Calculated properties

With PBEsol, we obtain for Cu₂RhAl₃ in P4/mmm, no. 123 (lattice fixed to that of Ru₂RhAl₃) a density of states within about 0.2 eV of the Fermi level of 0.329 states/eV per atom.
Calculations on YbPd₂Pt in P4/mmm, no. 123 (+0.8% (001) biaxial strain) with r²SCAN (remark: doubtful: the average over energy may be far from the value at the Fermi level itself, and can even change the other way) yield a density of states within about 0.2 eV of the Fermi level of 4.517 states/eV per atom.
With PBEsol, we obtain for Pt₄Ge in P1̄, no. 2 a density of states within about 0.2 eV of the Fermi level of 0.644 states/eV per atom.
Calculations on L12 Fe₃Ga (uud state) with r²SCAN yield a density of states within about 0.2 eV of the Fermi level of 0.760 states/eV per atom, a mean Fermi velocity of 2.898 10⁵ m/s, a spin polarisation near the Fermi level of -13.60 % and a largest spin moment on one atom of 2.862 μB. In experiments on Fe3Ga (Fm-3m), the ordered moment is 2.5 μB (for Fe).
Calculations on yuanjiangite (AuSn) (uniaxially strained by +0.75% along [0001]) with LAK yield a density of states within about 0.2 eV of the Fermi level of 0.332 states/eV per atom, a mean Fermi velocity of 11.95 10⁵ m/s, an energy relative to the unstrained cell of 0.391 meV/atom and a uniaxial stress, positive in tension of 0.533 GPa.
Calculations on TiTa₄ in Fmmm, no. 69 with rMS-RPBEl yield a density of states within about 0.2 eV of the Fermi level of 1.526 states/eV per atom.
Calculations on FeCoNi₃ in R3m, no. 160 (pressure: 4 GPa) with BEEF-vdW yield a density of states within about 0.2 eV of the Fermi level of 1.014 states/eV per atom, a spin polarisation near the Fermi level of -69.23 % and a largest spin moment on one atom of 2.503 μB.
With r²SCAN+rVV10, we obtain for Mn₃Fe₂Co₂ in R3m, no. 160 (+0.5% (0001) biaxial strain) a density of states within about 0.2 eV of the Fermi level of 1.431 states/eV per atom.
Calculations on Y₄Pt₃Ga in Pmm2, no. 25 (-2% (001) biaxial strain) with HISS+SOC yield a density of states within about 0.2 eV of the Fermi level of 0.572 states/eV per atom, an energy relative to the unstrained cell of 7.615 meV/atom and a mean in-plane stress, positive in tension of -2.641 GPa.
With r²SCAN, we obtain for Ga₄BN₂As₃ in R3m, no. 160 (lattice fixed to that of Ga₄BN₂P₃) a density of states within about 0.2 eV of the Fermi level of 0.118 states/eV per atom.
With PBEsol, we obtain for Ti₃MoAl₂ in Cmmm, no. 65 (lattice fixed to that of Ti₃MoGa₂) a density of states within about 0.2 eV of the Fermi level of 0.482 states/eV per atom, a shear modulus (Hill average) of 60.97 GPa, a Young's modulus (Hill average) of 161.8 GPa, a Poisson's ratio (Hill average) of 0.327, a longitudinal speed of sound in a polycrystal of 6.669 km/s and a transverse speed of sound in a polycrystal of 3.382 km/s.
With LAK, we obtain for MgLaNi₂In₂ in P3̄m1, no. 164 a density of states within about 0.2 eV of the Fermi level of 0.734 states/eV per atom.
Calculations on LaPtPb₂ in P4/nmm, no. 129 with WC yield a density of states within about 0.2 eV of the Fermi level of 0.377 states/eV per atom.
Calculations on VFe₂Pt₂ in C2/m, no. 12 (uniaxially strained by +1% along [010]) with PBEsol (remark: doubtful) yield a density of states within about 0.2 eV of the Fermi level of 1.026 states/eV per atom, a spin polarisation near the Fermi level of -27.76 %, a largest spin moment on one atom of 2.525 μB, an energy relative to the unstrained cell of 0.609 meV/atom and a uniaxial stress, positive in tension of 1.353 GPa.
With PBEsol, we obtain for Ag7Pb3 in C2/m (at 5 GPa) a density of states within about 0.2 eV of the Fermi level of 0.296 states/eV per atom.
Calculations on MgZnMo2P4 in P-3m1 with LDA yield a density of states within about 0.2 eV of the Fermi level of 0.249 states/eV per atom.